{"compound": "the reaction CHOH* → CH* + OH* on Si-terminated CoSi2(111)", "method": "rev-vdW-DF2", "remark": "this method missed its lab check", "activation barrier relative to the adsorbed reactant [eV]": 0.47}
{"compound": "the aqueous equilibrium [Zn(H2O)6]²⁺ + C2H6O7P2²⁻ ⇌ [Zn(C2H6O7P2)(H2O)4] + 2 H2O", "system": "ligand, in any protonation state: 1-hydroxyethane-1,1-diphosphonate", "method": "r²SCAN-D4/SMD//B3LYP-D4 with 12 explicit outer waters", "remark": "the same calculation in ωB97M-V/SMD missed its lab check; the method's mean absolute error on like measurements is 1.9 log units", "log10 of the complex formation constant at 25 °C": 4.0}
{"compound": "an isolated pair of neutral N and Zr atoms", "system": "lowest electronic state found, spin-unrestricted", "method": "scalar-relativistic r²SCAN", "number of unpaired electrons (n_α − n_β) at r = 0.15 Å": 1, "number of unpaired electrons (n_α − n_β) at r = 0.2 Å": 1, "number of unpaired electrons (n_α − n_β) at r = 0.25 Å": 3, "number of unpaired electrons (n_α − n_β) at r = 0.3 Å": 3, "number of unpaired electrons (n_α − n_β) at r = 0.35 Å": 3, "number of unpaired electrons (n_α − n_β) at r = 0.4 Å": 3}
{"compound": "periodic stack of TiO₂ and HfO₂ (100) layers sharing one rutile lattice", "system": "1/3 cation-layer stacking, stress-free, P2 symmetry, ideal rutile axes", "method": "DFT-PBEsol", "remark": "not checked against measurements; undoped rutile TiO2 comes out much too soft", "mean Ti polar displacement along the a axis [Å]": 0.000, "mean Ti polar displacement ⟨u_b⟩ [Å]": 0.000, "average polar displacement of Ti along c [Å]": 0.272, "ionic polarisation using formal charges [μC/cm²]": 13.0}
{"compound": "In-Ga-Zn oxide (amorphous, 1:1:4 metal atomic ratio)", "system": "Zn atom (bonded to 3 O; to 4 O without the defect; 2.32 Å from the defect) at an O vacancy holding two H (charge +2; as one H on metal and a hydroxyl; the missing O was bonded to 4 Zn; nearest metals Zn at 2.0 Å, Zn at 2.3 Å, Zn at 2.3 Å, Zn at 2.3 Å and Zn at 3.5 Å)", "method": "DFT (r2SCAN)", "remark": "such values missed their lab check; a learned potential made the glass", "⁶⁷Zn C_Q [MHz]": 55.6, "η (EFG)": 0.24}
{"compound": "Al,Ti-codoped polar orthorhombic (Pca2_1) Hf₀.₅Zr₀.₅O₂ with Al on 12.5% and Ti on 6.25% of the cation sites and compensating vacancies on 3.12% of the O sites", "system": "fully relaxed, one Hf₁₃Zr₁₃Al₄Ti₂O₆₂ special quasirandom structure (SQS), single-domain, x_1 along the long axis and x_3 along P, with P referenced to fluorite", "method": "DFT (LDA)", "remark": "not checked against measurements; a more distorted form of the stress-free polar phase is lower", "piezoelectric coefficient e33 [C m⁻²]": -2.00, "piezoelectric coefficient e31 [C m⁻²]": -1.41, "piezoelectric coefficient e32 [C m⁻²]": -0.95, "piezoelectric coefficient e15 [C m⁻²]": -0.27, "piezoelectric coefficient e24 [C m⁻²]": 0.51}
{"compound": "atomic H adsorbed on 4H-SiC(000-1), with one H on each top C atom", "system": "coverage 1.02 per nm²", "method": "r²SCAN+rVV10", "closest nonbonded H···H contact between adsorbate and surface [Å]": 2.33}
{"compound": "o-zirconium(IV) nitride", "method": "rev-vdW-DF2", "V/N [Å^3/atom]": 12, "measured": "Zr3N4 (I-43d): volume 10.94 Å³/atom (diffraction)"}
{"compound": "InGaZnO₄ in a low-density amorphous state at 5.24 g/cm³", "system": "In atom (with a share of the trapped electrons; neighbours O at 2.16, 2.18, 2.20 and 2.29 Å; nearest metal Ga at 2.64 Å; 2.96 Å from the defect) at interstitial H (charge -1; as a hydroxyl; nearest metals Zn at 2.7 Å, In at 2.8 Å, Ga at 2.8 Å, In at 3.0 Å and Zn at 3.1 Å)", "method": "HSE06 on r²SCAN geometries", "remark": "such values missed their lab check, which had only other elements; a learned potential made the glass; metals trap two of the electrons, and in HSE06 such forms are almost never as stable as charge +1; includes a lasting rearrangement of the glass", "¹¹⁵In NQCC (C_Q) [MHz]": -298, "η (EFG)": 0.23}
{"compound": "Si (Fd-3m) with Sb on 0.463% of the Si sites (2.3×10²⁰ cm⁻³)", "system": "periodic array of neutral dopants, at the undoped r2SCAN lattice, no spin-orbit coupling", "method": "TASK on r²SCAN geometries", "remark": "not checked against measurements", "rms electron–defect scattering matrix element of the dopant multiplied by supercell volume Ω, for q = 0.39 Å⁻¹ at 0.00 eV from the conduction band edge [eV Å³]": 28}
{"compound": "bare Cu(111)", "system": "ordered monolayer of the thiol C11H24OS (R-SH → RS* + ½ H2, R = 11-hydroxyundecyl)", "method": "r²SCAN+rVV10 on rev-vdW-DF2 geometries", "remark": "not checked against measurements; without the metal adatoms that real thiolates bind; a small difference, which magnifies errors", "reaction energy ΔE_r per molecule inserted into the monolayer (from 3.64 to 4.55 molecules/nm², negative if downhill) [eV]": -1.8, "reaction energy ΔE_r per molecule inserted into the monolayer (from 4.55 to 5.21 molecules/nm², negative if downhill) [eV]": -2.9}
{"compound": "gas-phase dissociation GaMe2(AsH3)⁻ → GaMe(AsH3)⁻ + CH3", "method": "ωB97M-V//ωB97X-D3(BJ)", "remark": "not checked against measurements", "D(0 K) [eV]": 2.47}
{"compound": "polar o-phase ZrO₂ (Pca2_1) doped with Sc on 6.25% of cation sites, with 1.56% of the O sites vacant for charge compensation and a further 1.56% vacant uncompensated", "system": "zero external stress, single Zr₃₀Sc₂O₆₂ SQS cell, concerted ferroelectric switching by O migration across the cation layers via Pbcm", "method": "DFT-PBEsol", "remark": "the same calculation in r2SCAN+rVV10 missed its lab check; real films switch at far lower fields", "forward-switching intrinsic E_c, from the steepest gradient of the energy–polarization path [MV/cm]": 14.3, "E_c (intrinsic, max. path slope, backward) [MV/cm]": 13.9}
{"compound": "Rh_5 cluster on the clean m-HfO₂(1̄11) surface", "system": "most stable flat-lying geometry", "method": "r²SCAN+rVV10", "shortest Rh-Rh distance in the cluster [Å]": 2.30, "shortest distance to a surface O atom [Å]": 2.02, "net atomic charge summed over the cluster, Bader method [e]": 0.11, "total Hirshfeld spin moment of the cluster [μ_B]": 4.7, "cluster–substrate binding energy excluding the relaxation of the detached cluster (positive = bound) [eV]": 6.93}
{"compound": "amorphous form of HfF₄", "system": "reaction HfBr2* + 2 F* → Hf vacancy + HfF2Br2(g) at a top Hf atom (originally bonded to 6 F), cell area 1.39 nm²", "method": "r²SCAN+rVV10", "remark": "not checked against measurements; one site of one small amorphous model", "desorption energy of the etching product [eV]": 2.92}
{"compound": "single Mg atom on free-standing graphene with a divacancy co-doped by N and O alternating over its 4 rim sites", "method": "r²SCAN+rVV10", "remark": "this method missed its lab check", "binding energy at the most stable site, relative to the free atom (positive = bound) [eV]": 3.48, "most favorable site energy measured from bulk magnesium [eV]": -1.67, "energy of the most strongly bound site measured from the adatom state on the pristine sheet [eV]": -3.34}
{"compound": "Ga-doped Si₃Ge (P-4m2, 1.5×10²¹ cm⁻³, 12.5% of Ge sites substituted)", "system": "ordered alloy, neutral dopants in a periodic supercell, undoped r2SCAN lattice parameters, without SOC", "method": "TASK on r²SCAN geometries", "remark": "the same calculation in HSE06 missed its lab check", "computed change in the gap between the host-like VBM and CBM on doping [eV]": -0.073}
{"compound": "HfF₄(ads) on clean Co(0001)", "system": "molecularly adsorbed at 1.19 per nm²", "method": "r²SCAN+rVV10", "deformation energy of the surface [eV]": 0.23, "distortion energy of the adsorbate, E_dist,ads [eV]": 1.25, "interaction energy (E_int) of the distorted fragments, adsorbate and surface [eV]": -2.39, "E_c^nl contribution to E_ads [eV]": -0.39, "adsorption-induced change in zero-point energy [eV]": 0.00, "highest harmonic ν̃ of the adsorbate [cm⁻¹]": 660}
{"compound": "gas-phase reaction V(NtBu)(NMe2)3 → V(NtBu)(NMe2)2 + NMe2", "method": "a collision-limit estimate on ωB97M-V//PBE0-D3(BJ)", "remark": "not checked against measurements; unsure, as CCSD(T) disagrees", "maximum possible log10 k∞ at 200 °C, k∞ in s⁻¹": -8.8, "maximum possible log10 k∞ at 300 °C, k∞ in s⁻¹": -3.7, "maximum possible log10 k∞ at 400 °C, k∞ in s⁻¹": -0.1}
{"compound": "OH-terminated amorphous Al₂O₃ (7.2 OH nm⁻²)", "system": "bis(ethylcyclopentadienyl)ruthenium adsorbed on a full inhibitor layer of ethanol (bound by EtOH + OH* → C2H5O* + H2O; 5.4 per nm²), less one molecule per cell,, cell footprint 1.11 nm², gas pressure set to 10 Pa", "method": "transition-state theory on r²SCAN+rVV10", "remark": "not checked against measurements; one patch of a glass that a learned potential made; the slab has a lower form; with estimated vibrations", "log10 of the equilibrium fractional coverage by the intact molecule at 250 °C, ignoring reactions": -6.9}
{"compound": "(Mg, Ta) co-doped layered hexagonal GaN with 33.3% Mg and 16.7% Ta on the cation sites, layers held flat", "system": "relaxed lattice parameters and positions (zero stress), one Ga₂₄Mg₁₆Ta₈N₄₈ SQS, no configurational averaging", "method": "DFT-PBEsol", "remark": "not checked against measurements", "energy referenced to the wurtzite polymorph [meV per formula unit]": 98.1}
{"compound": "one Nb atom on free-standing monolayer 1H-MoS2 with two neighbouring S vacancies in the upper face", "system": "where it lands from above, in a periodic sheet of 79 atoms", "method": "r²SCAN+rVV10", "top filled electronic level, measured from the vacuum level on the side where the atom sits [eV]": -5.24, "LUMO energy relative to the vacuum level on the atom's side [eV]": -4.67}
{"compound": "zinc-blende InP", "space_group": "F-43m", "system": "B on In's site, charge 0, atom: P with 1 B at 2.08 Å and 3 In at 2.62 Å, 2.1 Å from the defect", "method": "PBEsol ΔSCF on r²SCAN geometries", "remark": "such values missed their lab check, which had only other elements; one k-point can split like atoms by about 0.3 eV", "E_B(P 2p) − E_B(P 2p, perfect crystal) [eV]": 0.33}
{"compound": "β-silicon nitride", "system": "point defect Auᵢ, charge 0, spin 1/2, about C3h symmetry, nucleus: Au with 9 N at 2.54 to 2.88 Å and 3 Si at 2.70 Å, part of the defect and with the most spin", "method": "DD-PBE0 on HSE06 geometries", "Voronoi spin population of the atom [electrons]": 0.445}